DFT results

* Cd$_2$ZnTe$_2$Se [Cmc2$_1$, #36], neutral Cd vacancy defect, Cd-rich: r²SCAN+rVV10 formation energy 2.88 eV
* GdNiRh [Imma, #74]: r²SCAN largest atomic moment 7.13 μB, magnetisation 1.65 T, size of the spin polarisation at Fermi level 17 %, lead of parallel spins over the best other order 20 meV per magnetic atom
* Cs2BaP2O6 [R-3m], (01-12) surface: r²SCAN ionization energy 4.33 eV
* anhydrite (anhydrous calcium sulfate): r²SCAN density 2.97 g/cm³, energy above competing phases -255 meV/atom, cohesive energy 5.10 eV/atom; vs experiment: density = 2.98 g/cm³ (anhydrite, from specific gravity), cohesive energy = 2887.8 kJ/mol (298.15 K, enthalpy of atomisation at 298 K)
* NbWS$_4$ [Pm, #6]: r²SCAN+D4 computed band gap of a free layer 0.00 eV
* Ca$_4$Ir$_3$O$_{10}$ [P2$_1$/c, #14]: r²SCAN elongation of the equilibrium shape 1.02, flatness of the equilibrium shape 1.17, mean surface energy of the equilibrium shape 0.981 J/m², formation energy of a 5 nm particle -1.845 eV per atom, sphericity of the equilibrium shape 0.94
* Gd$_2$Zr$_2$N$_3$ [C2/m, #12]: r²SCAN bulk modulus 152 GPa
* double perovskite LiSm$_2$IrO$_6$: r²SCAN formation energy -2.57 eV/atom
* PbGe(BO$_3$)$_2$ [R-3, #148]: r²SCAN formation energy -2.11 eV/atom
* RuSi15C16 [I-43m]: r²SCAN shear modulus 188 GPa, Young's modulus 442 GPa
* MnIrO$_4$ [Cmmm, #65]: r²SCAN+rVV10 density 8.63 g/cm³, energy above competing phases 38 meV/atom, cohesive energy 5.24 eV/atom, states at Fermi level 0.27 per eV per atom
* MgZrAl$_2$(111) surface [P4/mmm, #123]: the study of adsorption in HSE06 (starting from r²SCAN's structures) adsorption energy of Cl by HSE06 -1.859 eV
* lutetium sesquioxide (Lu$_2$O$_3$) [Pnma, #62]: HSE computed least direct gap 5.76 eV; vs experiment: Lu2O3 (Ia-3): band gap = 5.5 eV
* Cu$_5$Au$_6$ [I4/mmm, #139]: r²SCAN shear modulus 32 GPa, Young's modulus 89 GPa
* HfMnNi$_6$ [P6$_3$/mmc, #194]: r²SCAN shear modulus 86 GPa, Young's modulus 222 GPa
* zircon-type scandium orthovanadate [I4$_1$/amd, #141]: an optimally tuned hybrid computed band gap 4.58 eV; vs experiment: optical gap = 3.49 eV (77 K, lowest band of the luminescence excitation spectrum)
* Sr3Ga2O6 [I4/mmm]: r²SCAN electrons' distance to the next band at their edge 1.64 eV, holes' least distance to the next band, among the states near their edge 0.08 eV, hole mass in the lightest direction 0.83 mₑ, distance from the holes' edge to the other spin's 0.00 eV, holes' distance to the next band at their edge 0.12 eV
* barium hexatitanate (BaTi$_6$O$_{13}$) [P-1, #2], Al-for-Ti substitution: r²SCAN, against HSE06's band edges defect's donor level, below the conduction-band bottom 3.01 eV, defect's deepest level, from the nearer band edge 1.30 eV, dopant acceptor level above the valence-band top 1.30 eV
* PbSnTeSe [R3m]: HSE06+D3 computed least direct gap 0.34 eV, computed band gap with spin-orbit coupling 0.12 eV, density 7.61 g/cm³, energy above competing phases 29 meV/atom
* Ba$_8$La$_{15}$ScO$_{32}$(10-11) surface [R-3m, #166]: r²SCAN (remark: may be polar) surface energy 1.04 J/m2
* MgZr$_4$N$_5$ [I4/m, #87], interstitial Ga atom: r²SCAN (remark: with one N atom pushed out of its site, with the framework broken) binding energy of one added Ga atom -8.31 eV
* CuInSnS$_4$ [I-4, #82]: r²SCAN electronic permittivity by r2SCAN 7.21
* In$_2$TeSe$_2$ [Cc, #9]: the study of doping limits (r²SCAN+rVV10, against HSE06's band edges) n-type doping limit below the conduction-band bottom -0.45 eV
* SrSnO2 [Pmmn], (001) surface: r²SCAN+rVV10 ionization energy 5.28 eV